First-principles data

monoclinic ordered Sc$_{0.6}$In$_{0.4}$N (110) [C2/m, monoclinic], 9.1 Å film | WC | ionization potential: 3.72 eV
monoclinic GeSi$_{2}$ (110) [C2/m, monoclinic], 11.1 Å film, hydrogen-capped | PBE0@PBE | ionization potential: 5.46 eV
tetragonal GaAl$_{2}$SbAs$_{2}$ (100) [I$\bar{4}$m2, tetragonal], 8.4 Å film | r2SCAN meta-GGA | ionization potential: 5.12 eV
trigonal MgCdZn$_{2}$O$_{4}$ (11$\bar{2}$0) [P3m1, trigonal], 5.0 Å film | PBEsol+D3(BJ) | ionization potential: 5.72 eV
BiSbS3 [R3m], sheet, 2 layers | PBE+D3(BJ) (remark: doubtful) | ionization potential: 5.79 eV
orthorhombic GeSi$_{5}$ (100) [Imm2, orthorhombic], 7.8 Å film, hydrogen-capped | r2SCAN meta-GGA | ionization potential: 4.83 eV
BiSbSe3 [Cm], sheet, 2 layers | r2SCAN+rVV10 (remark: doubtful) | ionization potential: 5.75 eV
WMoS2Te2 [Cm], sheet, 2 layers | DFT-LDA | ionization potential: 5.06 eV
Pt2SSe3 [Cm], sheet, 2 layers | DFT-LDA (remark: doubtful) | ionization potential: 5.62 eV
hexagonal PbS (10$\bar{1}$0) [P6$_{3}$mc, hexagonal], 7.1 Å film | HSE06 hybrid DFT | ionization potential: 5.41 eV [experiment: PbS (Fm-3m): ionisation energy = 5 eV (photoemission threshold)]
orthorhombic NaSi$_{2}$N$_{3}$ (110) [Cmc2$_{1}$, orthorhombic], 9.5 Å film | DFT-LDA | ionization potential: 4.78 eV
rhombohedral CrCl$_{3}$ [R$\bar{3}$, rhombohedral], free-standing 2D crystal, 2 layers | rev-vdW-DF2 | ionization potential: 6.73 eV
BaCdSbF [P4/nmm], (100) surface, 4.6 Å film | PBE+D3(BJ) | ionization potential: 3.70 eV
monoclinic Cu$_{2}$SnS$_{3}$ (010) [Cc, monoclinic], 11.4 Å film | DFT-LDA | ionization potential: 5.09 eV [experiment: Cu2SnS3 (Cc): ionisation energy = 5.18 eV (powder, photoemission yield spectroscopy)]
orthorhombic TaNbO$_{5}$ (100) [Pmn2$_{1}$, orthorhombic], 5.8 Å film | DFT (PBEsol) | ionization potential: 6.03 eV
trigonal In$_{3}$Al$_{3}$SbP$_{2}$As$_{3}$ (10$\bar{1}$0) [P31m, trigonal], 18.6 Å film | HSE06@PBE | ionization potential: 5.27 eV